TPSS predicts that trigonal Mg$_4$PbSiO$_8$ (space group No. 156) has a calculated min. direct gap of 1.963 eV.
mBEEF gives Sn2OFBr (space group Cmme) (+3.6% shear strain between [010] and [001]) a calculated min. direct gap of 2.429 eV.
r²SCAN+D4 gives rhombohedral magnesium telluride (space group No. 166) a calculated min. direct gap of 2.840 eV. As measured, MgTe (F-43m) has a band gap of 3.6 eV.
N12-SX gives Sr2HfO4 (space group Pbam) (+3% biaxial strain in the (001) plane) a calculated min. direct gap of 5.178 eV.
r2SCAN gives trigonal Mg$_3$Cd$_3$Se$_5$Te (space group No. 156) a calculated min. direct gap of 1.016 eV.
HSE06 gives Sc3YAlN5 (space group I4mm) a calculated min. direct gap of 1.122 eV.
M11-L predicts that rhombohedral CdSrBiAsO$_6$ (space group No. 146) has a calculated min. direct gap of 3.090 eV.
rev-vdW-DF2 predicts that tetragonal SrCuTeF (space group No. 129) (-2.4% uniaxial strain along [100]) has a calculated min. direct gap of 1.424 eV.
mBJ gives cubic TaMnCoAl (space group No. 216) (at 4.5 GPa) a calculated min. direct gap of 0.610 eV.
LDA predicts that monoclinic AlBr$_2$ (space group No. 12) (remark: doubtful: it relaxed to a cell whose proportions differ from the given one's by over 8%) has a calculated min. direct gap of 3.207 eV.
HSE06 gives orthorhombic InBiO$_4$ (space group No. 65) a calculated min. direct gap of 0.965 eV and an orientationally averaged effective hole mass (harmonic average) of 1.510 mₑ.
HSE06 predicts that monoclinic K$_2$LuGaO$_4$ (space group No. 10) (on the lattice of K2LuInO4) has a calculated min. direct gap of 3.697 eV.